Computed values

Crystal; Space group; Case; Theory; Remark; Result; expt.
OSn₂Sr₆; P2₁/c; neutral strontium-site vacancy (site 2 of 3), pure-element reservoirs, 36-atom supercell; PBEsol+D3; doubtful: it includes the strain energy of another functional's geometry; formation energy 1.43 eV; -
Pd₂Sn₃Y₃; P-62m; -; MACE-MPA-0 (machine-learned potential); -; volume 24.1 Å³ per atom; -
MgScRhZn; F-43m; (110) surface, 11.3 Å film; HSE06; -; density of states within about 0.2 eV of the Fermi level 0.545 states/eV per atom; -
GaHf₂N(11-20) surface; R-3m; 9.5-Å-thick slab; r2SCAN; -; calculated band gap 0.00 eV; -
CN₂Sc₆; -; (100)-cut slab, approximately 14 Å thick, indexed in the unit cell of the ordered structure; PBEsol; -; "lattice constant a 3.226 Å; lattice constant b 6.510 Å; mean distance to the nearest neighbour 2.192 Å; height between the outermost atoms 11.44 Å"; -
beta-MoNi₄(101) surface; -; 11.9-Å-thick slab; r2SCAN; -; surface energy 2.99 J/m²; -
ordered Mg₀.₅Zn₀.₅Ag; Fm-3m; -; MACE-MPA-0 (machine-learned potential); -; volume 17.1 Å³ per atom; volume 16.78 Å³/atom (diffraction)
HfSSe₃Zr; P3m1; neutral sulfur-site vacancy (next to 3 Zr), pure-element reservoirs, 48-atom supercell; HSE06+D3(BJ); doubtful: it includes the strain energy of another functional's geometry; formation energy 4.71 eV; -